Calculated properties

At the r²SCAN+D3(BJ) level, bismuthinite (Bi₂S₃) ((100)-plane biaxial strain: -1.5%) (remark: doubtful) shows a CBM effective mass of 0.47 m0. Experimentally, Bi2S3 (Pnma) has an electron mass of 0.76 m_e (polycrystal, 3.4e+19 carriers per cm³, 295 K).

According to r²SCAN+SOC, monoclinic K₂Ga₂As₃ [#14] (uniaxial strain ε = +0.75% along [100]) has a CBM effective mass of 0.19 m0.

According to r²SCAN+D3(BJ), triclinic C₅H₄N₂O₃Te₂ [#2] (remark: doubtful) has a CBM effective mass of 2.19 m0.

At the DFT (LDA) level, rhombohedral La₂NiCdO₆ [#148] shows a CBM effective mass of 3.01 m0.

At the DFT-PBEsol level, orthorhombic In₂Al₃PAs₄ [#44] shows a CBM effective mass of 0.08 m0.

According to hybrid DFT (HSE06), Ca3Sc3Sn2TaO14 [P321] (at 6 GPa) has a CBM effective mass of 0.55 m0.

According to DFT-PBEsol, RbZn2Cl5 [C2] has a CBM effective mass of 0.43 m0.

At the SCAN+rVV10 level, monoclinic InSH [#6] (+2% [001] uniaxial strain, lateral dimensions fixed) shows a CBM effective mass of 0.31 m0.